compound  symmetry  system  experiment  method  remark  result
hcp zinc  -  -2.4% biaxial strain in the (0001) plane  unstrained Zn (P63/mmc): band gap = 0 eV (a metal, no gap)  GGA-PBEsol  -  theoretical band gap 0.00 eV
potassium telluride (K2Te)  Fm-3m  -  -  HSE06@PBE  -  theoretical band gap 2.85 eV
rock-salt HfC  Fm-3m  +1% biaxial strain in the (001) plane  -  DFT-LDA  -  theoretical band gap 0.00 eV
zinc-blende gallium phosphide  -  -  volume = 20.24 Å³/atom (diffraction)  GGA-PBEsol  -  mean atomic volume 20.1 Å³ per atom
TlBiSe2  C2/m  -  -  PET-OMAD-S (machine-learned potential)  -  Voigt–Reuss–Hill shear modulus 19.02 GPa; VRH Young's modulus 49.15 GPa; Voigt-Reuss-Hill Poisson ratio ν_VRH 0.292; polycrystalline longitudinal sound velocity 2.795 km/s; S-wave velocity of the polycrystalline material 1.515 km/s; Debye temperature (elastic) 164.5 K
ordered Sn0.25Si0.75  P3m1  -0.8% biaxial strain in the (0001) plane  -  r2SCAN meta-GGA  -  lattice parameter along the a axis 3.993 angstrom; lattice parameter c 6.706 angstrom; ρ_calc 3.640 g/cm^3; ⟨dNN⟩ 2.414 angstrom; shortest Sn–neighbor distance in the first coordination shell 2.517 angstrom; largest Sn–ligand distance in the first coordination shell 2.603 angstrom
rock-salt calcium sulfide  -  -  -  PET-OMAD-S (machine-learned potential)  -  Voigt–Reuss–Hill shear modulus 40.21 GPa; VRH Young's modulus 99.08 GPa; elastic stiffness constant C11 134.8 GPa; elastic stiffness constant C12 25.05 GPa; elastic stiffness constant C44 32.58 GPa; Voigt-Reuss-Hill Poisson ratio ν_VRH 0.232
ordered Ga0.5Al0.5N  R-3m  -  -  GGA-PBE  -  theoretical min. direct gap 2.906 eV
Hf-Cu-Al compound HfCu2Al  Fm-3m  on the lattice of TiCu2Al  -  GGA-PBEsol  -  compression modulus 213 GPa
delafossite silver indium oxide  -  +0.5% biaxial strain in the (0001) plane  -  GGA-PBEsol  doubtful: the gap is so narrow that the bands may be inverted  reciprocal of the direction-averaged inverse hole effective mass 0.868 m_e
ordered Nb0.5Ta0.5  Pm-3m  -  Nb0.5Ta0.5 (alloy, Im-3m): resistivity = 16.66 μΩ cm (300 K, drawn wire)  r2SCAN meta-GGA  -  electron-phonon resistivity at 300 K 16.4 μΩ-cm
fcc palladium  -  at 8 GPa  Pd (Fm-3m) at ambient pressure: shear modulus = 43 GPa (polycrystal, 298 K, coarse-grained, ultrasonic), Young's modulus = 112 GPa (in tension), C11 = 227.1 GPa (single crystal, 300 K), C12 = 176.1 GPa (0 K, low-temperature limit)  GGA-PBE  -  D(E) averaged from about 0.2 eV below to about 0.2 eV above EF 2.141 states/eV per atom; ⟨vF⟩ 2.879 10⁵ m/s; Voigt–Reuss–Hill shear modulus 53.46 GPa; VRH Young's modulus 148.0 GPa; elastic stiffness constant C11 251.9 GPa; elastic stiffness constant C12 192.6 GPa
tantalum ruthenium antimonide TaRuSb  F-43m  on the lattice of ZrRuSb  -  DFT-LDA  -  theoretical min. direct gap 1.751 eV
ordered Na0.25Li0.75Br  Pm-3m  -  -  PET-OMAD-S (machine-learned potential)  -  Voigt–Reuss–Hill shear modulus 16.93 GPa; VRH Young's modulus 42.24 GPa; highest zone-center phonon frequency of the computed cell 220.5 cm⁻¹; energy relative to the composition-weighted average of NaBr and LiBr in their Fm-3m forms 26.53 meV/atom; Voigt-Reuss-Hill Poisson ratio ν_VRH 0.247; polycrystalline longitudinal sound velocity 3.801 km/s
Ba2Cl3F  Pn-3m  -  -  PET-OMAD-S (machine-learned potential)  -  mean atomic volume 29.3 Å³ per atom
ordered Hf0.5Ti0.5B  P4/mmm  -  -  r2SCAN meta-GGA  -  mean atomic volume 12.9 Å³ per atom